Computed values

fluorite-type HgF2, at a pressure of 10 GPa / PBE+D3(BJ) (remark: doubtful) / mean electronic relative permittivity: 3.787
Heusler Ni2FeSi / MACE-MPA-0 (machine-learned potential) (remark: without LO-TO splitting) / highest zone-center phonon frequency: 258 cm⁻¹
alpha-quartz SiO2 (P3121) / PBEsol / density: 2.578 g/cm³ / mean distance to the nearest neighbour: 1.621 Å / lattice constant a: 4.958 Å / lattice constant c: 5.452 Å / mean distance from the Si site to its 4 nearest neighbours: 1.623 Å [experiment: density 2.66 g/cm³ (quartz (low), X-ray density), a = 4.914, c = 5.406 Å (low quartz, 298 K, synthetic, containing Li and Al in solid solution)]
tetragonal BaCaZr2O6 (P4/mmm, No. 123) / PBEsol / shear modulus (Hill average): 78.24 GPa / Young's modulus (Hill average): 202.4 GPa / elastic constant C11: 331.6 GPa / elastic constant C12: 83.64 GPa / elastic constant C13: 76.26 GPa
beta-Li2TiO3, +2% (100) biaxial strain / PBE (remark: doubtful) / hole mass (harmonic mean over directions): 1.253 m_e
LaFe2BiO6 (R32) / CHGNet 0.3.0 (machine-learned potential) / volume: 12 Å³ per atom
cubic Cd2Os2O7 (Fd-3m, No. 227) / PBEsol / volume: 12 Å³ per atom
orthorhombic SnSi3Ge4 (Amm2, No. 38), +2.4% [010] uniaxial strain, lateral dimensions fixed / PBEsol / theoretical band gap: 0.0 eV
GeSi3 (P-4m2) / r2SCAN / lowest optical phonon at the zone centre (negative if imaginary): 132.4 cm⁻¹
monoclinic ZnSnO3 (C2/m, No. 12) / PBEsol (remark: doubtful) / hole mass (harmonic mean over directions): 2.945 m_e
Heusler MnCo2Si / LDA / bulk modulus: 262 GPa
hexagonal KGaGeO4 (P6_3, No. 173) / LDA (remark: doubtful) / hole mass (harmonic mean over directions): 2.318 m_e
orthorhombic LiLaVAs2 (Pmmm, No. 47), +2.4% (100) biaxial strain / PBEsol / density of states within about 0.2 eV of the Fermi level: 0.665 states/eV per atom / spin polarisation near the Fermi level: 26.23 % / largest spin moment on one atom: 1.788 μB / mean in-plane stress, positive in tension: 2.561 GPa
rhombohedral PbTiCl6 (R3, No. 146), +1% (0001) biaxial strain / rev-vdW-DF2 / volume: 28 Å³ per atom
InGaN2 (P3m1) / PET-OMat-S (machine-learned potential) / elastic constant C44: 66.34 GPa / Poisson's ratio (Hill average): 0.264 / Vickers hardness (empirical estimate): 11.58 GPa / longitudinal speed of sound in a polycrystal: 6.137 km/s / transverse speed of sound in a polycrystal: 3.476 km/s / elastic Debye temperature: 478.6 K
trigonal HgZn2SeTe2 (P3m1, No. 156) / PBEsol+D3(BJ) / bulk modulus: 58 GPa
cubic Ba3SrTe4 (Pm-3m, No. 221) / PBE / mean electron effective mass: 0.36 electron masses
hexagonal Y8CoIn3 (P6_3mc, No. 186) / PBE / largest spin moment on one atom: 0.000 μB
monoclinic TaNb3P4 (C2/m, No. 12) / PBE / density of states within about 0.2 eV of the Fermi level: 0.705 states/eV per atom
orthorhombic LiSbS2 (Pmmm, No. 47), at a pressure of 2 GPa / PBEsol / longest distance from Li to its first shell of neighbours: 2.361 Å / change in volume: -4.281 %
monoclinic Pb2SSe (C2/m, No. 12) / B3PW91 / theoretical smallest direct gap: 1.001 eV [experiment: PbS0.5Se0.5 (alloy, Fm-3m): band gap 0.33 eV (300 K)]
Sc3InN4 (C2/m), -0.5% biaxial strain in the (001) plane / PBE / longest distance from N to its first shell of neighbours: 2.352 Å / strain normal to the (001) plane: 0.338 %
monoclinic Ta3NbO10 (Pm, No. 6) / revPBE / formation energy: -2.8 eV per atom
Pb2SnTiO6 (P4mm), -4.5% biaxial strain in the (001) plane / HSEsol / theoretical smallest direct gap: 2.877 eV